HSE predicts that Pb2SnSe3 (space group P-3m1) (at 1 GPa) has a calculated smallest direct gap of 0.457 eV. Experimentally, Pb2SnSe3 (alloy, Fm-3m) has a band gap of 0.1 eV (film, doped, 2 K, infrared Landau-level magneto-spectroscopy). PBE+U gives Na3LiMn2O6 (space group P-31m) a lattice constant a of 5.102 Å and a lattice constant c of 5.518 Å. r²SCAN gives HfCr2N3 (space group I4/mmm) (lattice parameters set to HfTi2N3 values) a density of states within about 0.2 eV of the Fermi level of 0.231 states/eV per atom, a spin polarisation near the Fermi level of 16.63 % and a largest spin moment on one atom of 2.879 μB. MACE-MPA-0 (machine-learned potential) predicts that Ti2CN (space group Cmmm) (+1.5% shear strain between [100] and [010]) has an energy relative to the unstrained cell of 1.481 meV/atom and a shear stress of 3.219 GPa. GGA-PBE predicts that AgCu2In (space group F-43m) (P = 4 GPa) has a volume of 15.5 Å³/atom. GGA-PBE gives IrPtSi4 (space group P4/mmm) a lattice constant a of 4.079 Å, a lattice constant c of 5.746 Å, a density of 8.679 g/cm³, a mean distance to the nearest neighbour of 2.483 Å, a shortest distance from Si to its first shell of neighbours of 2.477 Å and a longest distance from Si to its first shell of neighbours of 2.936 Å. GGA-PBEsol gives Zr4CN3 (space group Pm-3m) a calculated band gap of 0.00 eV. GGA-PBE predicts that Bi3V3N8 (space group Pm) (-2.4% uniaxial strain along [100]) has a calculated smallest direct gap of 0.718 eV. r²SCAN gives GeSi11 (space group P3m1) a formation energy of 0.02 eV/atom. PET-OMat-S (machine-learned potential) predicts that TiMoSeTe3 (space group P3m1) (remark: doubtful: it includes the strain energy of another functional's geometry) has a formation energy of -0.54 eV/atom. GFN1-xTB (tight binding) gives TiO2 (space group Pnma) (-1.5% biaxial strain in the (001) plane) (remark: doubtful: it relaxed to a cell whose proportions differ from the given one's by over 8%) a volume of 14.7 Å³/atom. In experiments on unstrained TiO2 (P42/mnm), the volume is 10.39 Å³/atom (diffraction). MACE-MPA-0 (machine-learned potential) gives HfZr2NbN4 (space group R3m) (uniaxial strain ∥ [0001]: +0.75%) an energy relative to the unstrained cell of 0.505 meV/atom and a uniaxial stress, positive in tension of 1.836 GPa. PBE+U predicts that MnNiPO5 (space group C2/c) has a formation energy of -2.20 eV/atom. AM05 predicts that Ti4AlGeC2 (space group P-6m2) has a formation energy of -0.82 eV/atom. r²SCAN predicts that ZrWN (space group Cm) has a calculated band gap of 0.00 eV. vdW-DF-cx gives HfGa (space group P-6m2) a calculated band gap of 0.00 eV.